Computed values

Within DFT-LDA, LiCaP [P-62m] is found to have a volume per atom of 18.3 A^3/atom.
Within DFT (PBE), RuCo2NiSi8 [P2/m] (-2.4% biaxial strain in the (100) plane) is found to have a lattice parameter a of 6.864 Å, a b-axis lattice constant of 3.740 Å, a c-axis length of 6.554 Å, a volumetric mass density of 5.240 g/cm³, a mean NN distance of 2.316 Å and a shortest Co nearest-neighbour distance of 2.277 Å.
Na2TeCl3Br3 [R3m] was studied in DFT (PBE), where its wavenumber of the lowest-lying optical phonon at the Brillouin zone centre (negative if imaginary) equals -74.80 1/cm.
SiO2 [I-4m2] ((100) plane strained biaxially by -1.5%) was studied in DFT (PBEsol), where its volume per atom equals 20.8 A^3/atom. In experiments on unstrained SiO2 (P3221), the volume is 12.55 Å³/atom (diffraction).
Within r2SCAN meta-GGA, CaSrTi2O6 [Amm2] ((001) plane strained biaxially by -3%) is found to have a volume per atom of 11.3 A^3/atom.
PbCdTe2 [P3m1] was studied in PET-OMAD-S (machine-learned potential) (remark: without LO-TO splitting), where its maximum zone-center phonon frequency (no LO-TO splitting) equals 143 1/cm.
GeScSb3S7 [P3m1] was studied in rVV10, where its lattice parameter a equals 3.907 Å, its c-axis length equals 21.56 Å, its volumetric mass density equals 4.121 g/cm³, its mean NN distance equals 2.683 Å, its shortest S nearest-neighbour distance equals 2.534 Å and its largest S–ligand distance in the first coordination shell equals 2.981 Å.
Within DFT (PBE), PtCoOSe [R3m] (+1.5% uniaxial strain along [11-20]) is found to have a lattice parameter a of 3.135 Å, a c-axis length of 19.95 Å, a volumetric mass density of 10.13 g/cm³, a mean NN distance of 2.073 Å, a shortest Co nearest-neighbour distance of 2.055 Å and a largest Co–ligand distance in the first coordination shell of 2.249 Å.